Calculated properties

compound & symmetry & system & functional & remark & CBM effective mass [mₑ] & lab value \\
\hline
triclinic C8H16N2O8S2 & P-1 & uniaxial [001] strain of -1.5%, laterally clamped & r2SCAN+D3(BJ) & doubtful & 4.03 & - \\
trigonal NaGeBiTe3 & P3m1 & uniaxial [0001] strain of +2% & rMGGAC & - & 0.26 & - \\
LiNbO3-type ZnSnO3 & R3c & uniaxial [1-100] strain of +1.2% & DFT (PBEsol) & - & 0.18 & - \\
Ba3La4O9 & R3 & - & DFT (r2SCAN) & - & 0.66 & - \\
triclinic C22H18O2 & P-1 & - & PBEsol+D3(BJ) & doubtful & 9.15 & - \\
rhombohedral ScLuO3 & R-3c & cell parameters taken from YLuO3 & SCAN & - & 0.66 & - \\
MgCdCl2 & C2/m & - & vdW-DF-C09 & doubtful: the gap is so narrow that the bands may be inverted & 0.18 & - \\
ZnTe & P6422 & at 8 GPa & TASK & - & 0.24 & ZnTe (F-43m) at ambient pressure: electron mass = 0.13 m_e \\
Ge3S4Se2 & - & sheet, on the lattice of Sn3S4Se2 & DFT (r2SCAN) & doubtful & 0.35 & - \\
In2AlP2As & Cm & on the lattice of In2GaP2As & DFT (PBEsol) & - & 0.08 & - \\
cubic Cs6TaNbPo8 & P-43m & - & SCAN & - & 0.86 & - \\
rhombohedral GeBi2Te4 & R-3m & uniaxial [11-20] strain of -2.4% & rVV10 & - & 0.12 & - \\
Mg6MnO8 & Fm-3m & - & DFT (r2SCAN) & - & 1.00 & - \\
trigonal NaMgScI6 & P312 & - & AM05 & doubtful & 1.55 & - \\
monoclinic Ba5BiAsO2 & Cm & cell parameters taken from Ba5BiSbO2 & DFT (PBEsol) & doubtful & 0.19 & - \\
monoclinic AsCl5 & C2/m & pressurized to 2 GPa & HSE06+D3 & - & 0.49 & - \\
Zr2N2BrI & Pmm2 & - & rev-vdW-DF2 & - & 0.44 & - \\
K4InBrCl4 & Cm & -1.2% biaxial strain in the (001) plane & DFT (PBEsol) & doubtful & 0.59 & - \\
monoclinic Cu2HgSiSeS2Te & Cm & - & TASK & - & 0.26 & - \\
rhombohedral CsCdAs3O6 & R3 & - & DFT (PBEsol) & - & 0.89 & - \\
HgGaAlSe3Te & P1 & - & DFT (PBEsol) & - & 0.13 & - \\
MgPb4SSe4 & I4/m & +1% biaxial strain in the (001) plane & DFT (PBEsol) & - & 0.19 & - \\
LiFeBr2I2 & C2 & +1.5% biaxial strain in the (001) plane, other dimensions held & vdW-DF2 & - & 6.49 & - \\
monoclinic C5FeO5 & C2/c & pressurized to 6 GPa & HSE06+D3 & - & 2.96 & - \\
rhombohedral RbYBiH & R3m & - & HSE12s & doubtful & 1.47 & - \\
monoclinic CaSn2O5 & C2/c & - & v2-sregTM & - & 0.30 & - \\
ordered SnS1.5Se0.5 & - & 2D slab & GLLB-SC & - & 0.37 & - \\
tetragonal In2CS & P-4m2 & - & hybrid DFT (HSE06) & doubtful & 0.10 & - \\
trigonal SnPbMg2Se2Te2 & P3m1 & -3% (0001) biaxial strain, out-of-plane dimension fixed & TASK & - & 0.44 & - \\
tetragonal BaFCl & P4/nmm & - & DFT (PBEsol) & - & 0.54 & - \\
triclinic C50H56F4N4O2 & P-1 & - & DFT-LDA & - & 1.70 & - \\
BaSrSTe & R3m & - & DFT (PBEsol) & - & 0.38 & - \\